Simulation summary

formula & symmetry & system & theory & remark & result & observed \\
\hline
MgPt2TiO4 & C2/m & (10-1) surface & r2SCAN & - & E$_{vac}$ − E$_{F}$ 4.71 eV & - \\
strained InAs with ε = +2% & - & - & VASP (HSE06, coarse mesh) & - & coefficient of radiative recombination (B) 0.416 10⁻¹⁰ cm³/s; log10 of the direct hhe Auger coefficient -25.94 cm⁶/s; height of the lowest X or L valley 1.20 eV & - \\
ilmenite MgTiO$_{3}$ & - & - & r2SCAN & - & formation energy per atom -3.24 eV/atom & formation enthalpy -1570 kJ/mol (298 K, Kubaschewski's thermochemical tables) \\
Bi in Ge(001) under −1.5% strain exposed to As at Δμ_As = −0.36 eV & - & - & our DFT code (LDA) & - & γ 0.746 J/m²; chemical potential for surface clearing -0.674 eV; chemical-potential margin to the nearest phase boundary 0.31 eV; energy change upon segregation ΔE$_{seg}$ -1.84 eV & - \\
rhombohedral KNi$_{2}$Cu$_{2}$Sn$_{2}$(0001) surface & R$\bar{3}$m & - & r2SCAN & - & γ$_{surf}$ 0.44 J/m² & - \\
germanium containing 10^20.29 gallium atoms per cm³ and grown at 420 °C & - & - & our DFT code (r²SCAN) & - & log₁₀(p/cm⁻³) 20.29 & - \\
trigonal Th$_{2}$N$_{2}$S(01$\bar{1}$1) surface & P$\bar{3}$m1 & - & r²SCAN+rVV10 & - & E$_{vac}$ − E$_{VBM}$ 4.54 eV & - \\
rhombohedral TlCd$_{8}$Rh$_{15}$O$_{32}$ & R$\bar{3}$m & - & r2SCAN & - & calculated bandgap 0.96 eV & - \\
La2Ru5B4 & Fmmm & - & r2SCAN & - & volume 14.4 Å^3/atom & - \\
tetragonal Gd$_{3}$Y$_{2}$Pt$_{2}$In & I$\bar{4}$2m & - & r2SCAN & the magnetic order is undecided & net magnetic moment μ 1.03 μB per atom & - \\
2e15 cm⁻³ doped 4H-GaN of thickness 10 µm & - & - & VASP (PBE) & - & breakdown voltage V$_{B}$ 1690 V; log₁₀ J$_{tun}$ at breakdown -0.848 A/cm²; field at which the electron impact ionization coefficient reaches 10⁴ cm⁻¹ 2.71 MV/cm; impact ionisation threshold for holes 2.98 eV & - \\
LaNb4 & P4/nmm & no spin & PBE & - & volume 21.3 Å^3/atom & - \\
BeWN2 & P63mc & - & r2SCAN & - & incompressibility 307 GPa & - \\
monoclinic Pd$_{2}$Pt$_{2}$In(112) surface & C2/m & - & RPBE & - & carbon adsorption energy calculated with the RPBE functional 2.12 eV & - \\
W2MoC3 & P-62m & (11-20) surface & RPBE & - & activation barrier E$_{a}$ for dissociating gaseous N$_{2}$ on the surface, calculated with the RPBE functional 0.13 eV; dissociation barrier of adsorbed N$_{2}$ (RPBE) 0.92 eV; RPBE transition-state energy for N$_{2}$ dissociation 0.03 eV; RPBE molecular adsorption energy of N$_{2}$ -0.89 eV; RPBE dissociative adsorption energy of N$_{2}$ (adjacent fragments) -1.64 eV & - \\
CuZnP & Pnma & - & r2SCAN & - & volume 14.2 Å^3/atom & - \\
rhombohedral LiZr$_{4}$Se$_{5}$ & R3m & - & r2SCAN & - & density 6.35 g/cm^3; energy above the lowest-energy combination of other phases 9 meV per atom; cohesive energy E$_{c}$ 5.24 eV/atom; N(E$_{F}$) 0.39 per eV per atom & - \\
cubic Ba$_{2}$PtAg(111) surface & Fm$\bar{3}$m & - & r2SCAN & - & γ$_{surf}$ 0.53 J/m² & - \\
tetragonal RbCoO$_{2}$ & I$\bar{4}$2d & neutral oxygen-site vacancy, μ_O at the O-rich limit & r²SCAN+U & - & ΔE$_{f}$ 2.46 eV & - \\
B19 WIr & - & - & r2SCAN & - & density 20.99 g/cm^3; cohesive energy E$_{c}$ 7.85 eV/atom; N(E$_{F}$) 0.59 per eV per atom & - \\
Zn-doped GaSb (10^17.6 cm⁻³) grown at 500 °C with an anion share of 0.55 & - & - & HSE (33% exact exchange) defect and phase energies with PBEsol corrections in mass action & - & chemical-potential supersaturation -0.988 eV & - \\
orthorhombic LaThAu & Pnma & without spin polarization & r²SCAN+rVV10 & - & formation energy per atom -0.43 eV/atom & - \\
YMgCu4 & F-43m & - & r2SCAN & - & density 6.62 g/cm^3; energy above the lowest-energy combination of other phases -39 meV per atom; N(E$_{F}$) 0.39 per eV per atom & - \\
trigonal InGaTeO$_{6}$ & P312 & - & r²SCAN+rVV10 & - & density 6.65 g/cm^3; energy above the lowest-energy combination of other phases 17 meV per atom; cohesive energy E$_{c}$ 4.49 eV/atom & - \\